Calculated properties

At the GGA-PBEsol level, Mg2Ba2As2O in I4/mmm, No. 139 shows a lowest zone-center optical phonon frequency (negative if imaginary) of 68.84 cm^-1. According to Stillinger-Weber (force field), Zn3SeTe2 in I-4m2, No. 119 has a mean atomic volume of 26.5 Å3/atom. According to HSE06+D3, GeF4 in I-43m, No. 217 (under an applied pressure of 3 GPa) has a calculated direct gap Eg,dir of 8.174 eV. According to GGA-PBEsol, InSb-IV in Cmcm, No. 63 (-1.2% [001] uniaxial strain) (remark: without LO-TO splitting) has a highest phonon wavenumber at q = 0 (without LO–TO splitting) of 133 cm^-1. Experimentally, unstrained InSb (zincblende, F-43m) has a highest zone-centre phonon of 179.6 cm⁻¹ (300 K, polarized micro-Raman).